DFT results

Calculations on trigonal Fe2Mn2O9Ta2 (space group P-3c1, #165) with r2SCAN yield a net magnetic moment of 0.0 μB per atom.
With PBE, we obtain for tetragonal B2CrTa2 (space group P4/mbm, #127) a net magnetic moment of 0.0 μB per atom.
With r2SCAN, we obtain for monoclinic F9Fe2NaPb (space group C2/c, #15) a net magnetic moment of 0.0 μB per atom.
Calculations on L12 Ni3Fe (space group Pm-3m) with LDA yield a net magnetic moment of 1.2 μB per atom. As measured, it has a saturation moment per atom of 1.183 μB (magnetic induction).
With r2SCAN, we obtain for In2CrO3 (space group Pnma) a net magnetic moment of 0.5 μB per atom.
With PBEsol, we obtain for orthorhombic Co2O8TiW (space group Amm2, #38) (remark: not the ground state) a net magnetic moment of 0.6 μB per atom.
With PBEsol, we obtain for orthorhombic Ni2PdPt (space group Cmmm, #65) (at the lattice parameters of FePtNi2) a net magnetic moment of 0.5 μB per atom.
Calculations on monoclinic CdCo4MgO6 (space group Cm, #8) with PBEsol (remark: not the ground state) yield a net magnetic moment of 1.0 μB per atom.
With PBEsol, we obtain for orthorhombic F4MnPd (space group Cmmm, #65) (FM state) a net magnetic moment of 0.5 μB per atom.
With PBE, we obtain for tetragonal HfO6RuSr2 (space group P4/mmm, #123) (biaxial ε∥ = -1.5%, (110) plane) a net magnetic moment of 0.2 μB per atom.
Calculations on orthorhombic Mn2PtRuSb2 (space group Pmn21, #31) with r2SCAN yield a net magnetic moment of 1.3 μB per atom.
Calculations on orthorhombic CrLa2Sc (space group Pmm2, #25) with LDA yield a net magnetic moment of 0.7 μB per atom.
Calculations on triclinic La2MnO6Si (space group P-1, #2) with r2SCAN (remark: not the ground state) yield a net magnetic moment of 0.5 μB per atom.
With PBE, we obtain for orthorhombic AuFeOTe (space group Cmme, #67) (biaxial ε∥ = -1.5%, (001) plane) a net magnetic moment of 0.0 μB per atom.
With optB88-vdW, we obtain for trigonal CCrTi (space group P3m1, #156) a net magnetic moment of 0.1 μB per atom.
Calculations on rhombohedral bismuth ferrite (BiFeO3) (space group R3m, #160) with PBEsol yield a net magnetic moment of 0.6 μB per atom. As measured, BiFeO3 (perovskite) has a saturation moment per atom of 0.01 μB (in a saturating field, 5 K, weak ferromagnetism of canted antiferromagnet, epitaxial film, SQUID magnetometry).
With r2SCAN, we obtain for orthorhombic Co7Ni (space group Pmm2, #25) a net magnetic moment of 1.6 μB per atom.
With PBE, we obtain for monoclinic As3MnSr2Zn (space group C2/m, #12) a net magnetic moment of 0.6 μB per atom.
Calculations on monoclinic Cu4Ni3 (space group C2/m, #12) (uniaxially strained by +0.5% along [010]) with PBEsol yield a net magnetic moment of 0.0 μB per atom.
Calculations on tetragonal Al2CrFeGe2 (space group P-4m2, #115) (biaxial ε∥ = +1%, (100) plane) with PBE yield a net magnetic moment of 0.5 μB per atom.
With PBEsol, we obtain for trigonal CoIrRu (space group P3m1, #156) (uniaxially strained by +1% along [11-20]) a net magnetic moment of 0.0 μB per atom.
Calculations on MnPd (space group P-6m2) with PBEsol (remark: not the ground state) yield a net magnetic moment of 2.1 μB per atom.
Calculations on orthorhombic Cu3Mn (space group Pmmm, #47) with PBE (remark: not the ground state) yield a net magnetic moment of 0.9 μB per atom.
With PBEsol, we obtain for LaBiFe2O6 (space group R3) (spins ferromagnetic) a net magnetic moment of 0.6 μB per atom.
With LDA, we obtain for trigonal NbReSe8W2 (space group P3m1, #156) a net magnetic moment of 0.0 μB per atom.
With PBE, we obtain for tetragonal FeMn2Pd9 (space group P4/mmm, #123) a net magnetic moment of 1.1 μB per atom.
With PBEsol, we obtain for trigonal silver chromium disulfide (AgCrS2) (space group P-3m1, #164) a net magnetic moment of 0.8 μB per atom.
Calculations on cubic F6KRbRh (space group F-43m, #216) (uniaxially strained by +1.5% along [001]) with PBE yield a net magnetic moment of 0.1 μB per atom.
With PBEsol, we obtain for cubic BaBiFeO6Sr (space group F-43m, #216) (at a pressure of 4 GPa) (remark: not the ground state) a net magnetic moment of 0.3 μB per atom.
Calculations on tetragonal HfO4V (space group I-4m2, #119) (starting from the F222 structure) with LDA yield a net magnetic moment of 0.2 μB per atom.
Calculations on RuAg (space group Cmmm) with revPBE yield a net magnetic moment of 0.4 μB per atom.
Calculations on cubic NiPdSi (space group F-43m, #216) (at the lattice parameters of PtPdSi) with PBEsol yield a net magnetic moment of 0.0 μB per atom.